Calculated properties

When Zr$_{3}$Mo$_{3}$GaSn intermetallic (space group #146) (+2.25% uniaxial strain along [1-100], other dimensions held) is calculated with GGA-PBEsol, the calculated band gap is 0.0 eV.
We ran rigid-ion Morse (force field) on A-type Sc$_{2}$O$_{3}$ (+3.6% uniaxial strain along [11-20]) (remark: doubtful: it relaxed to a cell whose proportions differ from the given one's by over 8%) and found that its volume is 12 Å³/atom. When unstrained Sc2O3 (Ia-3) is measured, the volume is 11.80 Å³/atom (diffraction).
We ran optB88-vdW on MnP-type PtGe (space group Pnma) (+3.6% shear strain between [001] and [100]) and found that its density of states within about 0.2 eV of the Fermi level is 0.260 states/eV per atom.
When the gallium antimonide GaSb (space group #119) (-0.75% uniaxial strain along [110]) is calculated with RPBE, the density of states within about 0.2 eV of the Fermi level is 0.425 states/eV per atom, the mean Fermi velocity is 11.27 10⁵ m/s, the energy relative to the unstrained cell is 0.366 meV/atom and the uniaxial stress, positive in tension is -0.661 GPa.
We ran LDA on AlNi intermetallic (space group #123) (on the lattice of AlCu) and found that its density of states within about 0.2 eV of the Fermi level is 0.492 states/eV per atom, its mean Fermi velocity is 6.462 10⁵ m/s and its largest spin moment on one atom is 0.000 μB.
When TiNbRu$_{2}$ intermetallic (space group #225) is calculated with PET-OMAD-S (machine-learned potential), the shear modulus (Hill average) is 71.28 GPa, the Young's modulus (Hill average) is 193.4 GPa, the elastic constant C11 is 305.7 GPa, the elastic constant C12 is 184.2 GPa, the elastic constant C44 is 79.30 GPa and the Poisson's ratio (Hill average) is 0.356.
We ran PW91 on tetragonal rutile SnO$_{2}$ and found that its lowest optical phonon at the zone centre (negative if imaginary) is 108.6 cm⁻¹.
When CsPt2Se3 (space group R-3m) (-0.5% biaxial strain in the (0001) plane) is calculated with GGA-PBE, the lattice constant a is 7.511 Å, the lattice constant c is 21.96 Å, the density is 7.057 g/cm³, the mean distance to the nearest neighbour is 2.674 Å, the shortest distance from Pt to its first shell of neighbours is 2.474 Å and the longest distance from Pt to its first shell of neighbours is 2.544 Å.
We ran PBE+D3(BJ) on ReNbS$_{2}$Se$_{2}$ (space group #160) and found that its density is 7.476 g/cm³, its mean distance to the nearest neighbour is 2.468 Å, its lattice constant a is 3.318 Å, its lattice constant c is 35.02 Å and its mean distance from the Nb site to its 6 nearest neighbours is 2.518 Å.
When ZrTaNbN3 (space group C2/c) (-0.5% uniaxial strain along [001]) is calculated with GGA-PBE, the density of states within about 0.4 eV of the Fermi level is 0.346 states/eV per atom, the energy relative to the unstrained cell is 0.293 meV/atom and the uniaxial stress, positive in tension is -1.585 GPa.
We ran PBE0@PBE on ordered LiTa$_{0.5}$Nb$_{0.5}$O$_{3}$ (space group #146) and found that its calculated smallest direct gap is 6.189 eV.
We ran GGA-PBE on In$_{3}$SbAs$_{2}$ (space group #156) (remark: without LO-TO splitting) and found that its highest zone-center phonon is 201 cm-1.
When Ca6MgTl (space group R-3m) (-3% biaxial strain in the (0001) plane) is calculated with rev-vdW-DF2, the density of states within about 0.2 eV of the Fermi level is 0.790 states/eV per atom.
We ran GW (G₀W₀@PBEsol) on Sr2HfSnO6 (space group Fm-3m) and found that its calculated smallest direct gap is 5.744 eV.
We ran GGA-PBE on CoPd3AgCd3 (space group P4mm) and found that its volume is 17 Å³/atom.
We ran GGA-PBEsol on ordered Hf$_{0.25}$Ti$_{0.75}$O$_{2}$ (space group #12) (+3% biaxial strain in the (100) plane, other dimensions held) and found that its mean distance to the nearest neighbour is 2.000 Å, its shortest distance from Hf to its first shell of neighbours is 2.103 Å and its longest distance from Hf to its first shell of neighbours is 2.111 Å.
When GeHf$_{2}$N$_{4}$ (space group #11) is calculated with LDA, the density is 8.097 g/cm³, the mean distance to the nearest neighbour is 1.933 Å, the lattice constant a is 7.865 Å, the lattice constant b is 3.329 Å, the lattice constant c is 8.543 Å and the β of the conventional cell is 117.1 °.
We ran SevenNet-l3i5 (machine-learned potential) on o-HfO$_{2}$ (space group #29) and found that its volume is 11 Å³/atom. In the lab, HfO2 (P21/c) shows a volume of 11.53 Å³/atom (diffraction).
When tetradymite-type Sb2SeTe2 (space group R-3m) (+0.75% biaxial strain in the (0001) plane) is calculated with LDA (remark: without LO-TO splitting), the highest zone-center phonon is 181 cm-1. In experiments on unstrained Sb2SeTe2 (rhombohedral tetradymite-type, R-3m), the highest zone-centre phonon is 168 cm⁻¹ (300 K, polarised micro-Raman).
We ran GGA-PBEsol on NiCu intermetallic (space group #187) and found that its density is 9.401 g/cm³, its mean distance to the nearest neighbour is 2.468 Å, its lattice constant a is 2.468 Å, its lattice constant c is 4.093 Å and its mean distance from the Cu site to its 12 nearest neighbours is 2.481 Å.
When TaRu$_{2}$Ag intermetallic (space group #225) is calculated with GGA-PBEsol, the lowest optical phonon at the zone centre (negative if imaginary) is 131.5 cm⁻¹.
When ZnGeN$_{2}$ (space group #187) is calculated with LDA (remark: without LO-TO splitting), the highest zone-center phonon is 670 cm-1. Measurements on ZnGeN2 (Pna21) find a highest zone-centre phonon of 785.9 cm⁻¹ (single crystal, polarized micro-Raman).
We ran GGA-PBEsol on HgCdAsBr (space group #160) (-3.6% uniaxial strain along [0001], other dimensions held) and found that its mean distance to the nearest neighbour is 2.613 Å, its shortest distance from Cd to its first shell of neighbours is 2.581 Å and its longest distance from Cd to its first shell of neighbours is 2.581 Å.
We ran r²SCAN on Sc$_{4}$Ir$_{7}$Co intermetallic (space group #12) and found that its density of states within about 0.4 eV of the Fermi level is 0.772 states/eV per atom.
When c-BN (-2.4% biaxial strain in the (001) plane, other dimensions held) is calculated with GGA-PBE, the mean distance to the nearest neighbour is 1.544 Å, the shortest distance from N to its first shell of neighbours is 1.544 Å and the longest distance from N to its first shell of neighbours is 1.544 Å.
When BiBaO$_{2}$Br (space group #107) is calculated with PBEsol+D3(BJ), the volume is 21 Å³/atom.
When B1 RbI (at 1.5 GPa) is calculated with PBE0@PBE, the calculated band gap is 5.8 eV. Experiment gives RbI (rocksalt, Fm-3m) at ambient pressure a band gap of 6.1 eV.
We ran GGA-PBE on the tantalum niobium nitride TaNb$_{2}$N$_{3}$ (space group #38) and found that its volume is 11 Å³/atom.
When ordered Sc$_{0.4}$In$_{0.4}$Al$_{0.2}$N (space group #160) is calculated with PET-OMAD-S (machine-learned potential), the elastic constant C44 is 108.0 GPa, the Poisson's ratio (Hill average) is 0.240, the longitudinal speed of sound in a polycrystal is 7.536 km/s, the transverse speed of sound in a polycrystal is 4.405 km/s and the elastic Debye temperature is 651.3 K.
When Ti2TaNbSi2Ge2 (space group Pmm2) (+2% biaxial strain in the (010) plane) is calculated with PET-OMAD-S (machine-learned potential), the energy relative to the unstrained cell is 10.82 meV/atom and the mean in-plane stress, positive in tension is 5.333 GPa.
When monoclinic Ni$_{4}$B$_{3}$ is calculated with LDA, the volume is 8 Å³/atom. Experimentally, it has a volume of 8.52 Å³/atom (diffraction).
We ran GGA-PBE on HFeSe$_{2}$ (space group #58) (+4.5% biaxial strain in the (100) plane) and found that its magnetic moment is 0.2 μB/atom.